Calculated properties

optPBE-vdW predicts that Fe3InSn2 [P6/mmm] (remark: not the ground state) has a ΔH<sub>f</sub> of 0.0 eV/atom. PBE0 gives hexagonal KLaO<sub>2</sub> (potassium lanthanum oxide) [P6<sub>3</sub>/mmc, no. 194] a bulk modulus of 70 GPa. PBEsol gives orthorhombic In<sub>4</sub>AuSb<sub>5</sub> (indium gold antimonide) [Imm2, no. 44] (remark: without LO-TO splitting) an ω<sub>max</sub>(Γ) of 170 1/cm. PBEsol predicts that Sr3Al [P4/mmm] has a θ<sub>D</sub> from elastic constants of 189.0 K. PBEsol gives Mg2V2O7 [C2/m] a ΔH<sub>f</sub> of -2.6 eV/atom. As measured, Mg2V2O7 (phase not stated) has a formation enthalpy of -2842.2 kJ/mol (298 K). PBEsol predicts that rhombohedral ordered Mg<sub>0.4</sub>Cd<sub>0.6</sub>Se<sub>0.2</sub>Te<sub>0.8</sub> [R3m, no. 160] (+0.8% biaxial strain in the (10-10) plane) (remark: without LO-TO splitting) has an ω<sub>max</sub>(Γ) of 293 1/cm. HSE06 gives tetragonal BaSe<sub>3</sub> (barium selenide) [P-42<sub>1</sub>m, no. 113] a computed lowest direct bandgap of 2.015 eV. In experiments on it, the smallest direct gap is 1.7 eV (powder, optical absorption edge). PBEsol predicts that hexagonal AlB<sub>2</sub> (aluminum boride) [P6/mmm, no. 191] (+2.4% uniaxial strain along [11-20], other dimensions held) (remark: doubtful; without LO-TO splitting) has an ω<sub>max</sub>(Γ) of 959 1/cm. Experiment gives unstrained AlB2 (hexagonal AlB2-type, P6/mmm) a highest zone-centre phonon of 980 cm⁻¹ (Raman scattering). HSE06 gives orthorhombic Sc<sub>2</sub>GaP (scandium gallium phosphide) [Cmcm, no. 63] (-0.5% biaxial strain in the (001) plane) a computed band gap of 0.0 eV. HSE06 predicts that tetragonal MgSc<sub>2</sub>Pd<sub>3</sub> intermetallic [P4/mmm, no. 123] has a volume per atom of 17 Å^3/atom. PBEsol predicts that Ga4P2AsSb [P3m1] (-1% uniaxial strain along [1-100]) has an elastic strain energy of 0.517 meV per atom and a σ<sub>uniaxial</sub> (tensile > 0) of -0.918 GPa. DD-r²SCANH predicts that cubic NaRhO<sub>2</sub> (sodium rhodium oxide) [Fd-3m, no. 227] has a computed band gap of 3.3 eV. Measurements on NaRhO2 (R-3m) find a band gap of 1.8 eV (298 K, UV-vis diffuse reflectance). HSE06 predicts that orthorhombic Al<sub>4</sub>As<sub>3</sub>Bi [Amm2, no. 38] has a computed band gap of 0.9 eV. vdW-DF-cx predicts that orthorhombic Sr<sub>2</sub>GeO<sub>4</sub> [Ama2, no. 40] has a volume per atom of 15 Å^3/atom. PET-OMAD-S (machine-learned potential) predicts that CsRbV2N4 [F-43m] (+1% uniaxial strain along [110]) has an elastic strain energy of 0.591 meV per atom and a σ<sub>uniaxial</sub> (tensile > 0) of 1.088 GPa. HSE06 predicts that tetragonal WRu<sub>2</sub>Ni intermetallic [P4/mmm, no. 123] (+2% uniaxial strain along [001]) (remark: doubtful: differences from other cells or methods may come from unequal k-meshes, smearings or other settings; without LO-TO splitting) has an ω<sub>max</sub>(Γ) of 257 1/cm. DSH predicts that monoclinic Ba<sub>4</sub>AsI<sub>5</sub> [C2/m, no. 12] (on the lattice of Pb4AsI5) has a computed band gap of 2.5 eV. r²SCAN+rVV10 predicts that ZrTaSe3Te [P3m1] (at 4 GPa) has an electronic density of states near the Fermi level (within about 0.2 eV) of 0.619 states/eV per atom. rVV10 gives trigonal PtHf<sub>3</sub>S<sub>3</sub>Se<sub>5</sub> [P3m1, no. 156] a volume per atom of 24 Å^3/atom. PBEsol+DMFT predicts that Ba2ZrMnO6 [Fm-3m] (remark: not the ground state) has a largest local d moment surviving at long times in the paramagnet of 2.978 μ_B and a max. instantaneous d moment of 3.180 μ_B. PBEsol predicts that tetragonal TaWIr<sub>6</sub> intermetallic [P4/mmm, no. 123] has a room-temperature resistivity of 10 μΩ·cm. HSE06 gives tetragonal Co<sub>2</sub>Ni<sub>3</sub>Ag intermetallic [P4/mmm, no. 123] (-1.5% biaxial strain in the (001) plane) a magnetic moment of 1.1 Bohr magnetons per atom. HSE06 predicts that RbIrSe2 [R3m] has a computed band gap of 2.0 eV. r²SCAN+D3(BJ)-ATM gives trigonal Sr<sub>3</sub>Ti<sub>2</sub>ZrO<sub>9</sub> (strontium titanium zirconium oxide) [P-3m1, no. 164] (-1.2% biaxial strain in the (0001) plane) a relative permittivity ε<sub>r</sub> (electronic contribution, averaged over directions) of 5.046, a direction-averaged n(0) of 2.246 and a birefringence n<sub>∥</sub> − n<sub>⊥</sub> relative to the optic axis of 0.014. HSE06 predicts that monoclinic Ga<sub>2</sub>CuLiSeS<sub>3</sub> [Cm, no. 8] has a mass per unit volume of 3.991 g/cm^3, an avg. NN distance r<sub>NN</sub> of 2.328 Å, a unit-cell parameter a of 7.484 Å, a unit cell dimension b of 7.576 Å, a c of 6.749 Å and an angle β between the conventional lattice vectors a and c of 123.1 degrees. PBEsol+D3(BJ) predicts that tetragonal ordered Cd<sub>0.2</sub>Zn<sub>0.8</sub>S<sub>0.2</sub>Te<sub>0.8</sub> [I-4, no. 82] has a computed band gap of 1.0 eV. optB88-vdW predicts that cubic ScCs<sub>2</sub>O<sub>6</sub>Cl [Fm-3m, no. 225] has an electronic density of states near the Fermi level (within about 0.2 eV) of 1.407 states/eV per atom. r²SCAN+rVV10 predicts that orthorhombic AgZn<sub>2</sub>Al intermetallic [Pmmn, no. 59] (on the lattice of CuZn2Al) has a computed band gap of 0.0 eV. SOGGA predicts that hexagonal BaRh<sub>3</sub>Sn<sub>2</sub> intermetallic [P6/mmm, no. 191] has a volume per atom of 20 Å^3/atom. LDA predicts that tetragonal Sn<sub>4</sub>CdSe<sub>5</sub> (tin cadmium selenide) [I4/m, no. 87] has a ΔH<sub>f</sub> of -0.4 eV/atom. optB88-vdW predicts that W3Te5S [Cm] has a computed lowest direct bandgap of 0.885 eV. SOGGA gives cubic NaCdP (sodium cadmium phosphide) [F-43m, no. 216] a G<sub>H</sub> of 31.38 GPa, a VRH-averaged elastic modulus E of 78.62 GPa, an elastic tensor component C<sub>11</sub> of 99.87 GPa, an elastic tensor component C<sub>12</sub> of 29.50 GPa and an elastic tensor component C<sub>44</sub> of 29.08 GPa.